DFT results

Formula, Space group, Case, Theory, Result, experiment
calcium zirconate, P4/mbm, -, HSE06+BSE, spectral reflectance at 589 nm 12.78 %; refractive index at a wavelength of 589 nm 2.113, "CaZrO3 (orthorhombic perovskite, Pnma): refractive index = 2.05 (at 589 nm, least principal value)"
ε-bismuth oxide, -, -2.4% biaxial strain in the (001) plane, r2SCAN, "theoretical direct gap E_g,dir 2.485 eV", "unstrained Bi2O3 (β, tetragonal, P-421c): band gap = 2.58 eV"
Sr3Ag2Zn2Sb4, P-3m1, -, SOGGA, lowest zone-centre optic mode frequency (negative when imaginary) 23.79 1/cm, -
ScAuS2, R-3m, -, r2SCAN, cell volume per atom 19.3 Å³/atom, -
C8H4Cl2N2, C2/c, at 1 GPa, r2SCAN+D3(BJ), "theoretical direct gap E_g,dir 2.706 eV", -
YAu4Ag2, I4/mmm, -, r2SCAN, a 7.112 Å; unit-cell edge length c 5.360 Å; ρ 13.38 g/cc; mean NN distance 2.806 Å, -
ScFe4Ga, F-43m, spins parallel, HSE06, theoretical E_g 0.00 eV, -
MnSe, P-3m1, -2% biaxial strain in the (0001) plane, rev-vdW-DF2, cell volume per atom 21.9 Å³/atom, unstrained MnSe (P63mc): volume = 24.70 Å³/atom (diffraction)